wolframite-type nickel molybdate, -1% biaxial strain in the (010) plane | r2SCAN+rVV10 (remark: not the ground state) | calculated band gap: 1.52 eV [expt.: unstrained NiMoO4 (P2/c): band gap 1.7 eV (polycrystal, 295 K, optical reflectance edge)]
CdBa2O3 (space group Immm) | DFT-HSE06 | calculated band gap: 2.92 eV
Sc2NiSiO6 (space group R-3) | PBEsol+SOC | calculated band gap: 1.47 eV
IrMo3Zr2 (space group R-3m) | optB88-vdW | calculated band gap: 0.00 eV
HgZnCd2Be2S6 (space group Cm), +0.75% shear strain between [100] and [010] | DFT-r2SCAN | calculated band gap: 1.75 eV
PbSnAg2Br6 (space group Cm), -1% biaxial strain in the (001) plane | BLYP | calculated band gap: 2.36 eV
WNb2CN2 (space group Amm2), +4.5% shear strain between [010] and [001] | DFT-PBEsol | calculated band gap: 0.00 eV
AgPt3Pd (space group C2/c) | DFT-HSE06 | calculated band gap: 0.00 eV
GaZn2Rh6Hf3 (space group Immm), at 5 GPa | TM | calculated band gap: 0.00 eV
Rh2ZrHfSb2 (space group R3m) | DFT-HSE06 | calculated band gap: 1.52 eV
Al2In3Sb2As3 (space group R3m), -1% uniaxial strain along [1-100] | r2SCAN0+SOC | calculated band gap: 0.86 eV
ZrKAsO5 (space group C2/c) | DFT-HSE06 | calculated band gap: 5.00 eV
germanium carbide (space group R3m) | DFT-HSE06 | calculated band gap: 2.87 eV
vanadium diselenide (space group P63/mmc), on the lattice of VS2 | PBEsol+DMFT | calculated band gap: 0.00 eV
Sn2AgCa3 (space group P4/mmm) | DFT-HSE06 | calculated band gap: 0.00 eV
MoNbCN (space group P-6m2) | r2SCAN+SOC | calculated band gap: 0.00 eV
RbAuS (space group Cmcm) | r2SCAN50 | calculated band gap: 5.36 eV
ordered InP0.25Sb0.75 (space group P3m1), on the lattice of In4AsSb3 | r2SCAN+SOC (remark: doubtful: so small a gap may close between the k-points) | calculated band gap: 0.02 eV
KNa2P (space group Fm-3m) | PBEsol+D3(BJ) | calculated band gap: 1.34 eV
Ga3IrLa (space group I4mm) | DFT-HSE06 | calculated band gap: 0.00 eV
Zn2AuLaSi (space group Imm2) | DFT-HSE06 | calculated band gap: 0.00 eV
SnPb4Te5 (space group Immm) | DFT-HSE06 | calculated band gap: 0.89 eV [expt.: Pb0.8Sn0.2Te (alloy, Fm-3m): band gap 0.21 eV (300 K, p-type, near-surface region, from extrapolation of capacitance curve, electrolyte capacitance-voltage)]
Ca2SrBaGe2 (space group Pmn21) | TPSS | calculated band gap: 0.33 eV
Zn5CdSe6 (space group R3m), on the lattice of CdZn5S6 | DD-RSH-CAM | calculated band gap: 2.92 eV [expt.: unstrained Zn5CdSe6 (alloy, F-43m): band gap 2.43 eV (295 K, free-exciton photoluminescence)]
2H-NbSe2 (space group P63/mmc), +3% biaxial strain in the (0001) plane | PBEsol+DMFT | calculated band gap: 0.00 eV [expt.: unstrained NbSe2 (P63/mmc): band gap 0 eV (a metal, no gap)]
CoRhP (space group F-43m) | r2SCAN+rVV10 | calculated band gap: 0.00 eV
SnSi2 (space group I-4m2) | HSE12 | calculated band gap: 1.02 eV
AuZn (space group P4/nmm) | r2SCAN+SOC | calculated band gap: 0.00 eV [expt.: AuZn (CsCl type, Pm-3m): band gap 0 eV (a metal, no gap)]
Zn6HgCdTe8 (space group P3m1) | DFT-r2SCAN | calculated band gap: 0.89 eV
silicon phosphide (space group C2/m) | r2SCAN+D4 | calculated band gap: 1.24 eV [expt.: SiP (Cmc21): band gap 1.71 eV]
ordered SnSe0.8Te0.2 (space group R-3m) | mTASK (remark: doubtful: the gap is so narrow that the bands may be crossed or inverted) | calculated band gap: 0.12 eV [expt.: SnSe0.8Te0.2 (alloy, Pnma): optical gap 0.6 eV (298 K, Te content approximately 20%, near solubility limit)]
BiNa2SbSe4 (space group P2/m) | evGW0@PBEsol | calculated band gap: 1.36 eV